Simulation summary

At the r2SCAN+rVV10 level, strontium iodate (P-3) shows a formation energy from the elements of -1.16 eV per atom. In experiments on Sr(IO3)2 (P-1), the formation enthalpy is -1019 kJ/mol (298 K).

According to r2SCAN, LuIr3B (Pm-3m) has a rigidity modulus of 124.4 GPa and an E-modulus of 320 GPa.

According to HSE06, Rb3ZnF5 (P4/mmm) has a calculated band gap of 6.76 eV.

At the r2SCAN+rVV10 level, KSn2I5 (I4/mcm) shows a mass per unit volume of 5.02 g/cm^3, a signed distance to the hull of all other phases (positive above) of 4 meV per atom and an E_coh per atom of 2.70 eV per atom.

At the r2SCAN+U level, CdCr2TiO6 (R3) shows a mass per unit volume of 5.65 g/cm^3 and a signed distance to the hull of all other phases (positive above) of 57 meV per atom.

At the PBE level, BiAsO3 (P21/m) shows a mean atomic volume of 15.4 Å³/atom.

According to PBE, ZrIr5Te2 (I4/mmm) has a mean atomic volume of 21.1 Å³/atom.

At the PBEsol level, h-ScRuSi shows a formation energy from the elements of -0.95 eV per atom.

At the r2SCAN level, ordered Rb0.5Na0.5CuSe2 (P4/m) shows a mass per unit volume of 4.56 g/cm^3 and a signed distance to the hull of all other phases (positive above) of 49 meV per atom.

According to r2SCAN, Ni9H (I-4m2) has a calculated band gap of 0.00 eV.

According to PBE, MnCuP (P-62m) has a highest magnetic moment on any atom of 3.17 μ_B, a μ_0M_s of 0.00 T, an absolute DOS spin polarization at E_F of 0.0 % and an energetic preference for ferromagnetism over the lowest-lying alternative ordering of -139 meV per magnetic atom.

According to r2SCAN, TlAg3O3 (C2/c) has a calculated band gap of 0.00 eV.

At the PBE level, TaRuSi (Pnma) shows a net magnetic moment μ of 0.00 μ_B/atom.

According to r2SCAN+U, NiAs-type MgO (P63/mmc) has a mass per unit volume of 3.55 g/cm^3. Measurements on MgO (Fm-3m) find a density of 3.58 g/cm³ (Irtran 5).

At the PBE level, dipotassium peroxide (P63/mmc) shows a mean atomic volume of 18.9 Å³/atom. As measured, K2O2 (Cmce) has a volume of 19.10 Å³/atom (diffraction).

According to PBEsol+DMFT at 600 K, Ca2VO4 (Cmce) (double counting: following, kelvin: 600) has a magnetic-ion share of the DMFT DOS at the gap edge where that share is smaller (0 if gapless or if a wide band sets the gap) of 0.0 %.